Calculated properties

optB88-vdW gives ordered Sc₀.₅In₀.₅N [R-3m, no. 166] (-1.5% strain applied along the [0001] axis) a lowest ω_opt(Γ) (< 0 if imaginary) of 138.0 cm^-1.

PBE0 predicts that CdZnSeTe [Pmm2] has a calculated smallest valence-to-conduction band gap at the same k-point of 1.987 eV.

PBEsol gives CuP₂ [P2₁/c, no. 14] (+1.6% strain applied along the [010] axis) a distance from Cu to its farthest first-shell neighbor of 2.437 angstrom.

PBE+D3(BJ) gives AlB₃N₂P₂ [Cm, no. 8] a D(E) averaged from about 0.2 eV below to about 0.2 eV above EF of 0.161 states/eV per atom.

Measurements on LaZn (Pm-3m) find a volume of 26.37 Å³/atom (diffraction). r²SCAN gives LaZn [Pm-3m, no. 221] a cell volume per atom of 26.4 Å³ per atom.

Experimentally, Li2CoCl4 (Cmmm) has an ordered moment of 2.19 μB (for Co, in a crystal that orders only below 7 K, at 3.5 K, by neutron diffraction, on a powder). LDA (VWN)+U predicts that Li₂CoCl₄ [Cmmm, no. 65] (+1% strain applied along the [010] axis) has a highest spin moment of any atom of 2.623 μB.

PBEsol gives Ag₇Cd [Cmmm, no. 65] (-2% equibiaxial strain in (010)) a D(E) averaged from about 0.2 eV below to about 0.2 eV above EF of 0.278 states/eV per atom and a mean in-plane stress σ∥ (positive = tensile) of -2.711 GPa.

PBEsol gives YNbO4 [P2/c] a shortest Y–neighbor distance in the first coordination shell of 2.294 angstrom and a distance from Y to its farthest first-shell neighbor of 2.429 angstrom.

SCAN gives Ca2FeMoO6 [P21/c] (+3% biaxial strain in the (010) plane, other dimensions held) (remark: doubtful) a calculated Eg of 0.79 eV.

PBEsol predicts that ordered Cd₀.₈₇₅Zn₀.₁₂₅Se [P3m1, no. 156] has a hole effective mass (harmonic mean over directions) of 0.171 m_0.

LDA gives Co₂RuSi [Fm-3m, no. 225] (remark: doubtful) a ⟨vF⟩ of 1.705 10⁵ m/s and a spin polarisation of the electronic states near the Fermi level of -57.26 %.

PBE predicts that GaAlNAs [Pmm2, no. 25] has a cell volume per atom of 16.6 Å³ per atom.

PBE gives a 2D sheet of BiTeI (remark: doubtful) an electron affinity of 4.15 eV.

Experimentally, unstrained CsPbBr3 (orthorhombic, Pnma) has a density of 4.87 g/cm³ (300 K). Experimentally, unstrained CsPbBr3 (perovskite, Pm-3m) has a = 5.874 Å (high-temperature form). PBEsol gives cubic CsPbBr3 [Pm-3m] (-1.5% biaxial strain in the (111) plane) a cell parameter a of 5.850 angstrom, a mass per unit volume of 4.814 g/cm³, an average distance from each atom to its closest neighbor of 3.157 angstrom, a shortest Br–neighbor distance in the first coordination shell of 2.925 angstrom, a distance from Br to its farthest first-shell neighbor of 2.925 angstrom and a perpendicular strain ε⊥ along the (111) normal of 2.124 %.

LDA gives SrPbZr₂O₆ [I-42m, no. 121] (remark: doubtful: it includes the strain energy of another functional's geometry) a heat of formation of -3.25 eV/atom.

PBEsol gives GdBi₂O₄I [P4/mmm, no. 123] (under 6 GPa pressure) a magnetization M of 0.88 Bohr magnetons per atom.

PBE+D3(BJ) predicts that theta-CuGa₂ [P4/mmm, no. 123] has a lowest ω_opt(Γ) (< 0 if imaginary) of 70.32 cm^-1.

r²SCAN predicts that Sr₂HfNbO₆ [P4/mmm, no. 123] has a D(E) averaged from about 0.2 eV below to about 0.2 eV above EF of 0.247 states/eV per atom.

RPBE gives Ag₂TaNbO₆ [R3, no. 146] a B0 of 120 GPa.

PBE gives Ge3Hf3N8 [P-6] (-2% biaxial strain in the (0001) plane) an electron effective mass of 0.32 m_0.

rev-vdW-DF2 predicts that GeBi4Te7 [P-3m1] (+3% biaxial strain in the (0001) plane, other dimensions held) has a hole effective mass (harmonic mean over directions) of 0.134 m_0, an energy relative to the unstrained structure of 15.33 meV/atom and a mean in-plane stress σ∥ (positive = tensile) of 2.349 GPa.

LDA gives Heusler FeCo₂Ge [Fm-3m, no. 225] a ⟨vF⟩ of 2.092 10⁵ m/s and a highest spin moment of any atom of 2.540 μB.

PBEsol predicts that Pb₃SSe₂ [P-3m1, no. 164] has a B0 of 56 GPa.

PBE+D3(BJ) predicts that ordered GaTe₀.₅Se₀.₅ [R3m, no. 160] has a cell volume per atom of 27.0 Å³ per atom.